Simulation summary

compound	space group	case	experimental value	functional	remark	result
PtGe₂ (platinum digermanide)	Pnnm	-	a = 5.779, b = 6.197, c = 2.914 Å (diffraction, on the paper's own axes)	GGA-PBEsol	-	lattice parameter a 5.769 Å; b lattice parameter 6.220 Å; cell parameter along the c axis 2.912 Å; ρ_calc 10.82 g/cm^3; nearest-neighbor distance averaged over all atoms 2.499 Å
MgZnCl4	P2/m	-	-	PBEsol+D3	-	atomic volume 20.8 Å³/atom
hexagonal WSi2	P6222	-	WSi2 (tetragonal, I4/mmm): formation enthalpy = -92.9 kJ/mol	GGA-PBEsol	-	formation energy -0.38 eV per atom
MnNiAsBr	P3m1	at a pressure of 4 GPa	-	PW91	-	DOS near EF (about ±0.2 eV) 0.514 states/eV per atom; average Fermi velocity 2.808 10⁵ m/s; spin polarisation near the Fermi level 36.76 %; max. atomic spin moment ms 3.091 μB
PtSi5C5Sn	P3m1	-	-	MACE-MPA-0 (machine-learned potential)	-	lowest zone-center optical phonon frequency (negative if imaginary) 56.67 1/cm
K2Se3	Cmc21	-3% biaxial strain in the (010) plane	-	r²SCAN	-	conduction-band effective mass 0.50 m0
tetragonal PbVO₃	-	under biaxial strain of +2.25% in the (001) plane	-	GGA-PBEsol	-	max. atomic spin moment ms 0.885 μB; strain energy per atom 6.229 meV atom⁻¹; ⟨σ∥⟩ (tension positive) 2.991 GPa
CoAl2O4	Fd-3m	+1.2% biaxial strain in the (001) plane	CoAl2O4 (Fd-3m): band gap = 3.9 eV (powder, nanostructure, diffuse reflectance)	GGA-PBE	-	computed Eg^dir 1.371 eV
InAlN₂	I-42d	-	-	PET-OMAD-S+D3(BJ) (machine-learned potential)	-	relative total energy (P-6m2 phase taken as zero) -319.4 meV atom⁻¹
Ni3Cu5In4	P63/mmc	-	-	GGA-PBE	-	net magnetization 0.00 μB per atom
SrPbCl4	R-3m	+4.5% uniaxial strain along [11-20], other dimensions held	-	GGA-PBE	-	orientationally averaged electronic relative permittivity εr,∞ 3.602; zero-frequency electronic refractive index (directional average) 1.898
VCrO₃	R32	-	-	GGA-PBE	not the ground state	ρ_calc 5.046 g/cm^3; nearest-neighbor distance averaged over all atoms 1.988 Å; lattice parameter a 5.039 Å; cell parameter along the c axis 13.56 Å; mean V-site bond distance (CN = 6) 2.021 Å
CuAlTe₂ (copper aluminum telluride)	P3m1	under biaxial strain of -3% in the (0001) plane	-	GGA-PBE	without LO-TO splitting	highest optical phonon frequency at Γ 351 1/cm
rock salt strontium sulphide	-	-	bulk modulus = 58 GPa	LDA	-	B0 58 GPa
In₂AlN₃	Cmc2₁	under biaxial strain of +0.75% in the (100) plane	-	PBEsol+D3	-	orientationally averaged effective hole mass (harmonic average) 0.284 m0; strain energy per atom 1.327 meV atom⁻¹; ⟨σ∥⟩ (tension positive) 2.066 GPa
BiGaS₃	R3c	at the lattice parameters of BiInS₃	-	GGA-PBEsol	-	nearest-neighbor distance averaged over all atoms 2.420 Å; mean Ga-site bond distance (CN = 6) 2.631 Å
Rb₂ClI	R-3m	-	-	MACE-MPA-0 (machine-learned potential)	without LO-TO splitting	highest optical phonon frequency at Γ 105 1/cm
Ba₃B₆Ge₂O₁₆	P-1	under biaxial strain of +1% in the (001) plane	-	PET-OMAD-S (machine-learned potential)	-	strain energy per atom 1.152 meV atom⁻¹; ⟨σ∥⟩ (tension positive) 1.515 GPa
SiO₂ (silicon dioxide)	Pna2₁	+1.6% [001] uniaxial strain	-	non-SCC DFTB (tight binding)	-	strain energy per atom 0.817 meV atom⁻¹; σ (uniaxial, tension positive) 1.181 GPa
GaAlSb₂	R3m	-	-	GGA-PBE	-	atomic volume 30.3 Å³/atom
MgSnO₂	P4mm	-	-	PBE+D3(BJ)	-	computed E_gap 1.50 eV
Ag₂Ge₂O₃	R-3m	at a pressure of 1.5 GPa	-	GGA-PBEsol	-	atomic volume 14.0 Å³/atom
Ba₂HfPbO₆	P4/mmm	+2.4% axial strain along [001] at fixed cross-section	-	HSE06	-	computed E_gap 1.24 eV
HfSnO₂Te₂	Cmmm	at a pressure of 16 GPa	-	GGA-PBE	-	DOS near EF (about ±0.2 eV) 0.236 states/eV per atom